Simulation summary

| crystal | space group | case | theory | remark | result | measured |
|---|---|---|---|---|---|---|
| MgHg2ZnS4 | P3m1 | - | HSE06 | - | calculated widest band gap in the vicinity of the Fermi level 1.366 eV; calculated energy of the lowest unoccupied state relative to the highest occupied state 1.366 eV | - |
| AcLiSbH | P3m1 | neutral Ac monovacancy (V_Ac), 32-site supercell | LDA | - | calculated widest band gap in the vicinity of the Fermi level 1.119 eV; calculated energy of the lowest unoccupied state relative to the highest occupied state 0.000 eV | - |
| TlZnCl3 | C2/m | neutral Cl vacancy (1-fold site), 30-atom cell | B3PW91 | - | calculated widest band gap in the vicinity of the Fermi level 2.866 eV; calculated energy of the lowest unoccupied state relative to the highest occupied state 1.728 eV; M_tot per cell 1 μB; largest atomic spin magnetic moment 0.237 μB | - |
| CrK3O8 | I-42m | neutral native O interstitial (O_i), 24-site supercell | HSE06 | - | calculated widest band gap in the vicinity of the Fermi level 3.259 eV; calculated energy of the lowest unoccupied state relative to the highest occupied state 3.259 eV; M_tot per cell 2 μB; largest atomic spin magnetic moment 1.399 μB | - |
| CsSiTe3 | Cc | neutral Si monovacancy (V_Si) (site 1 of 2), 40-site supercell | DD-r²SCANH | - | calculated widest band gap in the vicinity of the Fermi level 2.104 eV; calculated energy of the lowest unoccupied state relative to the highest occupied state 2.104 eV | - |
| SbSeO | - | Te-for-Sb substitution (Te_Sb) in a sheet, 1 in every 10 substituted | mBEEF | - | calculated widest band gap in the vicinity of the Fermi level 1.504 eV; calculated energy of the lowest unoccupied state relative to the highest occupied state 0.000 eV | - |
| NiNa2O2 | Immm | (100) biaxial strain ε_∥ = -0.5%, ordered-cell indexing | HSE06 | - | calculated widest band gap in the vicinity of the Fermi level 3.270 eV; calculated energy of the lowest unoccupied state relative to the highest occupied state 3.270 eV | - |
| Sn3Al2Zn3N8 | P-4 | - | DD-r²SCANH | - | calculated widest band gap in the vicinity of the Fermi level 2.086 eV; calculated energy of the lowest unoccupied state relative to the highest occupied state 2.086 eV | - |
| LuH2Br | - | sheet | HSE06 | - | calculated widest band gap in the vicinity of the Fermi level 2.459 eV; calculated energy of the lowest unoccupied state relative to the highest occupied state 2.459 eV | - |
| GaAl3Sb4 | I-42m | - | r²SCAN | - | calculated widest band gap in the vicinity of the Fermi level 1.133 eV; calculated energy of the lowest unoccupied state relative to the highest occupied state 1.133 eV | - |
| BaCN2 | R-3c | Pb substituting for Ba, 1 in 12 | HSE06 | - | calculated widest band gap in the vicinity of the Fermi level 3.321 eV; calculated energy of the lowest unoccupied state relative to the highest occupied state 3.321 eV | - |
| Zn3Cd3SSe5 | P3m1 | neutral Cd monovacancy (V_Cd) (site 3 of 3), 36-site supercell | DD-RSH-CAM | doubtful: the moment doesn't fit the electron count, so bands are partly filled on this k-mesh | calculated widest band gap in the vicinity of the Fermi level 1.049 eV; calculated energy of the lowest unoccupied state relative to the highest occupied state 0.000 eV; M_tot per cell 0.500 μB; largest atomic spin magnetic moment 0.070 μB | - |
| iron trialuminide (FeAl3) | P4_2/mnm | Ru-for-Fe substitution (Ru_Fe), 1 in every 8 substituted | M05-2X | - | calculated widest band gap in the vicinity of the Fermi level 2.194 eV; calculated energy of the lowest unoccupied state relative to the highest occupied state 2.194 eV | - |
| Cu2InAlO4 | Pmma | Ag substituting for Cu (site 1 of 2), 1 in 8 | HSE06 | - | calculated widest band gap in the vicinity of the Fermi level 2.246 eV; calculated energy of the lowest unoccupied state relative to the highest occupied state 2.246 eV | - |
| MoWSSe3 | P2/m | - | HSE06+D3(BJ) | - | calculated widest band gap in the vicinity of the Fermi level 1.079 eV; calculated energy of the lowest unoccupied state relative to the highest occupied state 1.079 eV | - |
| chalcopyrite AgAlS2 | I-42d | - | HSEsol | - | calculated widest band gap in the vicinity of the Fermi level 3.095 eV; calculated energy of the lowest unoccupied state relative to the highest occupied state 3.095 eV | band gap 3.19 eV (single crystal, 300 K, thermoreflectance) |
| CuN3C3H4Cl | P-1 | - | rVV10 | - | calculated widest band gap in the vicinity of the Fermi level 2.185 eV; calculated energy of the lowest unoccupied state relative to the highest occupied state 2.185 eV | - |
| TlAgLi2Cl6 | R3 | Ti-for-Tl substitution (Ti_Tl), 1 in every 4 substituted | HSE06 | doubtful: a missing or small moment may come from starting with too little spin, or none | calculated widest band gap in the vicinity of the Fermi level 2.064 eV; calculated energy of the lowest unoccupied state relative to the highest occupied state 0.000 eV | - |
| KHBr2 | P6_3/mmc | - | HISS | - | calculated widest band gap in the vicinity of the Fermi level 6.019 eV; calculated energy of the lowest unoccupied state relative to the highest occupied state 6.019 eV | - |
| cadmium indate (CdIn2O4) | I4_1/amd | Ca-for-Cd substitution (Ca_Cd), 1 in every 4 substituted | LDA | - | calculated widest band gap in the vicinity of the Fermi level 1.146 eV; calculated energy of the lowest unoccupied state relative to the highest occupied state 1.146 eV | - |
| GeBi4Te7 | P-3m1 | Se-for-Te substitution (Se_Te) (site 3 of 4), with 3.57% selenium | HSE06 | - | calculated widest band gap in the vicinity of the Fermi level 0.939 eV; calculated energy of the lowest unoccupied state relative to the highest occupied state 0.939 eV | undoped GeBi4Te7 (P-3m1): band gap 0.21 eV (powder, temperature dependence of resistivity in the intrinsic region) |
| orthorhombic lanthanum indate | Pnma | Si-for-In substitution (Si_In), 1 in every 8 substituted | PBEsol | - | calculated widest band gap in the vicinity of the Fermi level 2.658 eV; calculated energy of the lowest unoccupied state relative to the highest occupied state 0.000 eV | - |
| Zn4SSe3 | P3m1 | - | LDA | - | calculated widest band gap in the vicinity of the Fermi level 1.071 eV; calculated energy of the lowest unoccupied state relative to the highest occupied state 1.071 eV | - |
| FeRb2Se2O6 | R-3m | In-for-Fe substitution (In_Fe), 1 in every 4 substituted | HSE06 | doubtful | calculated widest band gap in the vicinity of the Fermi level 3.315 eV | - |
| Cu2O | Pn-3m | - | vdW-DF-cx | - | calculated widest band gap in the vicinity of the Fermi level 0.585 eV; calculated energy of the lowest unoccupied state relative to the highest occupied state 0.585 eV | band gap 2.1 eV (298 K) |
| NbOBrI2 | C2 | Sn-for-Nb substitution (Sn_Nb), with 25% tin | r²SCAN+rVV10 | - | calculated widest band gap in the vicinity of the Fermi level 0.930 eV; calculated energy of the lowest unoccupied state relative to the highest occupied state 0.000 eV | - |
| alpha-MoO3 | Pnma | Ag substituting for Mo, 12.5% Ag | DD-r²SCANH | doubtful | calculated widest band gap in the vicinity of the Fermi level 1.588 eV | undoped MoO3 (Pnma): band gap 2.9 eV (crystalline) |
| GeSi2 | P2/m | B substituting for Si (next to 4 Si), 3.12% B | HSE06 | - | calculated widest band gap in the vicinity of the Fermi level 0.969 eV; calculated energy of the lowest unoccupied state relative to the highest occupied state 0.000 eV | - |
| AuFrCl3 | I4/mmm | - | PBEsol | - | calculated widest band gap in the vicinity of the Fermi level 1.366 eV; calculated energy of the lowest unoccupied state relative to the highest occupied state 0.804 eV | - |
| GeSi8C | Cm | Sn-for-Si substitution (Sn_Si) (site 5 of 8), with 3.12% tin | HSE06 | doubtful: the cell isn't fully relaxed | calculated widest band gap in the vicinity of the Fermi level 0.322 eV; calculated energy of the lowest unoccupied state relative to the highest occupied state 0.322 eV | - |
| Al5GaIn2As8 | Pm | Zn-for-Al substitution (Zn_Al) (site 5 of 5), 1 in every 10 substituted | HSE06 | - | calculated widest band gap in the vicinity of the Fermi level 1.486 eV; calculated energy of the lowest unoccupied state relative to the highest occupied state 0.000 eV | - |
| TiCa2O4 | Fddd | neutral O monovacancy (V_O), 28-site supercell | HSE06 | - | calculated widest band gap in the vicinity of the Fermi level 3.314 eV; calculated energy of the lowest unoccupied state relative to the highest occupied state 2.146 eV | - |